{"formula": "CS2", "sg": "#64", "case": "at 6 GPa", "xc": "HSE06+D3", "computed minimum direct band gap [eV]": 2.950}
{"formula": "SnAl2MgO6", "sg": "#146", "case": "+1.5% biaxial strain in the (0001) plane", "xc": "DFT (LDA)", "computed minimum direct band gap [eV]": 3.228}
{"formula": "Hf3Sb2", "sg": "R-3m", "xc": "DFT (PBEsol)", "mean atomic volume [Å³/atom]": 23.3}
{"formula": "Hf4NiGa", "sg": "I422", "xc": "DFT (PBEsol)", "bulk modulus K [GPa]": 133}
{"formula": "CoIrZrMg", "sg": "#216", "xc": "DFT (PBEsol)", "computed energy band gap [eV]": 0.00}
{"formula": "Na2TiTeO6", "sg": "R-3", "xc": "DFT (PBEsol)", "remark": "without LO-TO splitting", "ω_max(Γ) [cm^-1]": 831}
{"formula": "Fr6H2BrCl3", "sg": "#8", "case": "-3% biaxial strain in the (100) plane", "xc": "DFT (PBEsol)", "remark": "without LO-TO splitting", "ω_max(Γ) [cm^-1]": 577}
{"formula": "Zn3MgTeSe3", "sg": "#6", "xc": "PET-MAD-S 1.6 (machine-learned potential)", "mean atomic volume [Å³/atom]": 25.0}
{"formula": "ZnCu2GeSe3Te", "sg": "#8", "xc": "LAK", "computed energy band gap [eV]": 0.24}
{"formula": "AgLa2F8", "sg": "#12", "xc": "DFT (PBEsol)", "mean atomic volume [Å³/atom]": 16.7}
{"formula": "BiZn2SbO6", "sg": "#148", "xc": "DFT (PBEsol)", "stiffness matrix element C13 [GPa]": 96.24, "stiffness matrix element C33 [GPa]": 164.4, "stiffness matrix element C44 [GPa]": 53.07, "Voigt-Reuss-Hill Poisson ratio ν_VRH": 0.332, "polycrystalline longitudinal sound velocity [km s⁻¹]": 5.449, "aggregate shear-wave velocity V_S [km s⁻¹]": 2.733}
{"formula": "MoZnO4", "sg": "#88", "experimental value": "MoZnO4 (P-1): volume 14.27 Å³/atom (diffraction)", "xc": "PBEsol+U", "mean atomic volume [Å³/atom]": 10.7}